r²SCAN+rVV10 gives galena (lead sulphide) (Fm-3m, no. 225) a single-crystal elastic constant C33 of 149 GPa, a single-crystal elastic constant C44 of 20.1 GPa and a single-crystal elastic constant C66 of 20.1 GPa. In experiments on PbS (Fm-3m), the C44 is 24.8 GPa (cubic).
r²SCAN-L gives rock-salt lead(II) selenide an a of 6.195 Å. In experiments on PbSe (Fm-3m), a = 6.12 Å (cF8).
r2SCAN meta-GGA gives CoP3 (Im-3) an a of 7.687 Å. As measured, it has a = 7.707 Å (skutterudite, 298 K).
HSEsol gives In₂Eu₃P₄ (Pnnm, no. 58) a formation energy of -0.98 eV per atom.
BLYP predicts that double perovskite NbInCa₂O₆ has a formation energy of -2.73 eV per atom.
HSE06 hybrid DFT gives MnWO4 (P2/c) (on the r2SCAN+rVV10 structure) (remark: on the structure from r²SCAN+rVV10) a high-frequency dielectric constant of 5.01. As measured, it has an electronic permittivity of 5.59 (monoclinic wolframite-type, single crystal, along a, 10 K, polarized infrared reflectivity).
BEEF-vdW predicts that Os₂La (P6₃/mmc, no. 194) has a formation energy of -0.07 eV per atom.
BLYP predicts that AgInTe2 (I-42d) has a formation energy of -0.37 eV per atom. When AgInTe2 (I-42d) is measured, the formation enthalpy is -0.3187 eV/atom.
CAM-B3LYP gives ZnSc2S4 (Fd-3m) (on the r2SCAN structure) a calculated band-gap energy of 4.27 eV. In the lab, it shows a band gap of 2.1 eV (spinel).
DFT (PBE) gives Pr₂Te₄O₁₁ (C2/c, no. 15) an a of 12.847 Å, a length of lattice vector b of 5.333 Å, a lattice parameter c of 16.762 Å and an interaxial angle β of 104.31 °.
BEEF-vdW gives U3Si (I4/mcm) a m_spin(U) of 0.00 μB.
HSE06 hybrid DFT predicts that CuSe₃Br (Pmna, no. 53) has a calculated band-gap energy of 2.16 eV. Experiment gives CuSe3Br (phase not stated) an optical gap of 2.0 eV (single crystal, 298 K, approximate value, spectral reflectance).
rev-vdW-DF2 gives Bi₂Pb₃S₆ (Cmcm, no. 63) an a of 4.102 Å, a length of lattice vector b of 13.488 Å and a lattice parameter c of 20.735 Å. Experiment gives it a = 4.09, b = 13.58, c = 20.51 Å (diffraction, on the paper's own axes).
vdW-DF2 gives Sr(NO3)2 (Pa-3) a single-crystal elastic constant C33 of 43.2 GPa, a single-crystal elastic constant C44 of 16.4 GPa and a single-crystal elastic constant C66 of 16.4 GPa. In experiments on it, the C44 is 15.9 GPa (cubic, single crystal, 293 K).
HSE06+D3 gives L21 SnNiCu₂ a V/N of 12.9 Å³ per atom. Experimentally, SnNiCu2 (Fm-3m) has a volume of 13.26 Å³/atom (diffraction).
rVV10 predicts that uranium diarsenide (P4/nmm, no. 129) has an a of 4.033 Å and a lattice parameter c of 8.263 Å. Experimentally, it has a = 3.962, c = 8.132 Å (Cu2Sb type).
vdW-DF3-opt2 gives fcc platinum a m_spin(Pt) of 0.00 μB.
r2SCAN meta-GGA predicts that antifluorite magnesium stannide has a compression modulus of 46 GPa. In the lab, it shows a bulk modulus of 41 GPa.
HSE06+D3 predicts that rutile CrO2 (P42/mnm) has a formation energy of -1.92 eV per atom. Measurements on it find a formation enthalpy of -598 kJ/mol, or -2.066 eV/atom (298 K).
LDA, Reuss's bound, as under hydrostatic pressure predicts that calcite CaCO3 (R-3c) has a compression modulus of 87 GPa. In experiments on it, the bulk modulus is 73 GPa (calcite, 298 K, adiabatic, polycrystalline average).
revTPSS predicts that NaBa2Cu3S5 (C2/m) has an a of 16.396 Å, a length of lattice vector b of 5.504 Å, a lattice parameter c of 10.342 Å and an interaxial angle β of 98.34 °.
HSE06 hybrid DFT predicts that β-gallium(II) sulfide (P6₃/mmc, no. 194) has a calculated minimum direct band gap of 3.05 eV. Experiment gives GaS (P63/mmc) a smallest direct gap of 3.05 eV (hexagonal).
vdW-DF2 gives TmZn (Pm-3m) a V/N of 23.2 Å³ per atom. Experiment gives it a volume of 21.70 Å³/atom (diffraction).
PBE0 predicts that cubic perovskite calcium zirconium oxide has a calculated band-gap energy of 5.66 eV.
revTPSS predicts that brucite Mg(OH)2 (P-3m1) has a compression modulus of 48 GPa. Experimentally, it has a bulk modulus of 42 GPa (quasi-hydrostatic compression).
HSEsol predicts that lead tetroxide (P4₂/mbc, no. 135) has a calculated band-gap energy of 2.16 eV. As measured, Pb3O4 (P42/mbc) has a band gap of 2.1 eV (powder, optical).
r²SCAN+U gives Magnéli phase V5O9 (P-1) a net magnetization of 0.50 μB/atom.
r²SCAN+rVV10 gives Cs2AgF4 (Cmce) a m_spin(Ag) of 0.56 μB.
OFR2 gives PdMn (Pm-3m, no. 221) a formation energy of -0.36 eV per atom.
DFT-LDA predicts that cubic V₄GaS₈ has a single-crystal elastic constant C33 of 160 GPa, a single-crystal elastic constant C44 of 62.2 GPa and a single-crystal elastic constant C66 of 62.2 GPa.
RPBE gives rock-salt europium(II) telluride (remark: the same as without the splitting, since it is a metal in RPBE) a highest zone-centre mode frequency (LO/TO splitting included) of 97.7 cm⁻¹. When EuTe (phase not stated) is measured, the zone-centre LO phonon is 145 cm⁻¹ (1.8 K, resonant Raman scattering).
r2SCAN meta-GGA gives Ta₂Sn₂O₇ (Fd-3m, no. 227) a formation energy of -2.36 eV per atom.